Simulation summary

crystal, symmetry, case, method, remark, result, experimental value
Fe1 In2, Fmmm, -, DFT-HSE06, not the ground state, volume 21 Å³/atom, -
Mo2 S1 Se7 W2, P3m1, -, HISS, -, calculated band gap 0.9 eV, -
C5 Nb2 Ta2 W1, P3m1, -, DFT-r2SCAN, doubtful, phonon-limited resistivity at 300 K 102 μΩ cm, -
Mo2 Ni1 Ru1, P4/mmm, -, BLYP, -, density of states within about 0.2 eV of the Fermi level 0.713 states/eV per atom; mean Fermi velocity 4.713 10⁵ m/s, -
wurtzite MgSe, -, "+2% biaxial strain in the (0001) plane, other dimensions held", G0W0+BSE, -, refractive index at 589 nm with excitons 2.221, unstrained MgSe (phase not stated): refractive index 2.42 (at 589 nm)
Mg1 Ta1 Ti1, P4/nmm, -, PBEsol+DMFT, -, largest lasting moment of a d shell in the paramagnet 0.189 μB; largest instantaneous moment of a d shell 1.683 μB; mass enhancement of the quasiparticles 1.119, -
Cr1 O6 Sr2 Ta1, I4/m, -, Hartree-Fock, not the ground state, volume 13 Å³/atom, -
TiNi4, I4/m, -, PBEsol+DMFT, -, largest lasting moment of a d shell in the paramagnet 0.131 μB; largest instantaneous moment of a d shell 1.618 μB; mass enhancement of the quasiparticles 1.494, -
As1 S1 Sc2, P63/mmc, -, rev-vdW-DF2, doubtful: it includes the strain energy of another functional's geometry, energy of formation -1.7 eV/atom, -
α-HfNBr, -, -, DFT (LDA), -, volume 20 Å³/atom, volume 21.12 Å³/atom (diffraction)
Fe1 Pt1 Re1, P3m1, -, DFT-r2SCAN, not the ground state; doubtful, volume 14 Å³/atom, -
CuPd3Ni4, R-3m, -, DFT-PBEsol, -, volume 12 Å³/atom, -
N1 Sc2 Sn1, Immm, -, DFT-HSE06, -, calculated band gap 0.0 eV, -
Ti2NP, R3m, on the lattice of Ti2NAs, HSE12, -, calculated band gap 0.0 eV, -
SrMgO2, I41/amd, -, G0W0+BSE, -, refractive index at 589 nm with excitons 1.916, -
Pb1 Sn1 Ti2 Zr2, I4mm, -, vdW-DF-C09, -, density of states within about 0.2 eV of the Fermi level 1.147 states/eV per atom, -
Br6 Pb1 Pd1, R-3m, -, DFT (LDA), -, calculated smallest direct gap 0.308 eV, -
Ag1 Ga1 Hg2 S3 Se1, Cm, -, DFT-PBEsol, -, bulk modulus 62 GPa, -
InGa5Sb6, P3m1, -, DFT-PBEsol, -, volume 30 Å³/atom, -
As1 Ge1 P1 Sn1, R3m, -, DFT-r2SCAN, -, density 4.941 g/cm³; mean distance to the nearest neighbour 2.505 Å; lattice constant a 4.493 Å; lattice constant c 17.14 Å; mean distance from the Sn site to its 4 nearest neighbours 2.644 Å, -
rhombohedral BiFeO3, R3c, -2% biaxial strain in the (10-10) plane, PBEsol+DMFT, -, largest lasting moment of a d shell in the paramagnet 4.678 μB; largest instantaneous moment of a d shell 4.707 μB, -
B20 CrGe, P213, -, DFT-r2SCAN, -, net moment 1.0 μB/atom, -
Nb2 Pd1, Fmmm, -0.5% biaxial strain in the (100) plane, PET-MAD-S 1.6 (machine-learned potential), without LO-TO splitting, top optical phonon 221 cm-1, -
Bi1 In2 P1, I-42d, -, MACE-MPA-0 (machine-learned potential), -, volume 32 Å³/atom, -
B1 ZnO, -, -, PBEsol+D4, -, static permittivity 25, ZnO (P63mc): static permittivity 8.8 (298 K)
Ag2 Ba1 Ca1 Sn2, Imm2, -, DFT-HSE06, without LO-TO splitting, top optical phonon 159 cm-1, -
AsNO, Cc, -, DFT-r2SCAN, -, calculated band gap 3.2 eV, -
F2 Hf1 Te1, R3m, -, rev-vdW-DF2, doubtful, mean electron mass 1.63 m_e, -
Mo1 Nb3, P4/mmm, -, DFT-r2SCAN, -, volume 17 Å³/atom, -
Al2 Ga1 Pt1, Cmcm, -, DFT-PBEsol, -, lowest optical phonon at the zone centre (negative if imaginary) 71.60 cm⁻¹; electron-phonon coupling constant λ 0.402; electrons' mean free path at 300 K 9.352 nm, -
ZnGeO3 ilmenite, -, -, rigid-ion Morse (force field), -, volume 10 Å³/atom, -
Ag1 Ga1 Se2, P-4m2, -, PBEsol+D3(BJ), -, lowest optical phonon at the zone centre (negative if imaginary) 30.99 cm⁻¹, -